DFT results

| Formula | Symmetry | System | Functional | Remark | Result | lab value |
|---|---|---|---|---|---|---|
| bcc Ta | - | at 2 GPa | DFT-PBE | - | V/N 18 A^3/atom | Ta (Im-3m) at ambient pressure: volume = 18.01 Å³/atom (diffraction) |
| AgRu2Ti | P4/mmm, no. 123 | - | DFT-PBEsol | - | theoretical density 10.08 g/cm3; mean nearest-neighbour distance 2.625 angstrom; cell parameter a 3.060 angstrom; lattice parameter c 6.295 angstrom; ⟨d⟩ from the Ag site to its 8 NNs 2.789 angstrom | - |
| GeSi3 | Cm, no. 8 | -3% biaxial strain parallel to (001) | PBE+rVV10L | doubtful: the gap is so narrow that the bands may be crossed or inverted | calculated band-gap energy 0.1 eV | - |
| PtCdH6 | R-3, no. 148 | - | DFT-PBE | - | formation energy from the elements 0.0 eV per atom | - |
| ZrHfSr2O6 | P4/mmm, no. 123 | lattice fixed to that of Ba2HfZrO6 | DFT-PBE | - | mean nearest-neighbour distance 2.279 angstrom; ⟨d⟩ from the Sr site to its 12 NNs 2.983 angstrom | - |
| MoSeTe | P3m1, no. 156 | +3% [11-20]/[0001] shear strain | HSE06@PBE | - | calculated band-gap energy 0.6 eV | - |
| Si2CGe | Pm, no. 6 | at 4.5 GPa | GFN1-xTB (tight binding) | - | mean density of states in a window of roughly ±0.2 eV centred on E_F 0.060 states/eV per atom | - |
| C15 CaAl2 | Fd-3m | - | DFT-PBEsol | - | mean density of states in a window of roughly ±0.2 eV centred on E_F 0.455 states/eV per atom; m.p. 1414 K | melting point = 1352 K |
| InCu3O2 | Pmma | - | revPBE | - | mean density of states in a window of roughly ±0.4 eV centred on E_F 0.154 states/eV per atom | - |
| Ni2Pt2GeSi3 | Pm, no. 6 | - | DFT-PBE | - | V/N 14 A^3/atom | - |
| ZnSnO2 | P2_1/m, no. 11 | - | SevenNet-l3i5+D3(BJ) (machine-learned potential) | - | wavenumber of the lowest-lying optical phonon at the Brillouin zone centre (negative if imaginary) 59.76 cm-1 | - |
| Ir3TiO8 | Cmmm, no. 65 | -2% uniaxial strain parallel to [001] | DFT-PBE | - | V/N 11 A^3/atom | - |
| PTaO4 | Cmmm | - | hybrid DFT (HSE06) | - | calculated direct band gap 0.989 eV | - |
| AlGa2Sc3N6 | Cm, no. 8 | (100) plane strained biaxially by +1.6%, remaining dimensions unchanged | DFT-PBE | - | static dielectric constant κ 14 | - |
| TiPbCu2O4 | I-4m2, no. 119 | at 20 GPa | DFT (r2SCAN) | - | calculated band-gap energy 0.0 eV | - |
| HfW2TiSi4 | Pmm2, no. 25 | +2.4% biaxial strain parallel to (001) | DFT (LDA) | - | calculated band-gap energy 0.0 eV | - |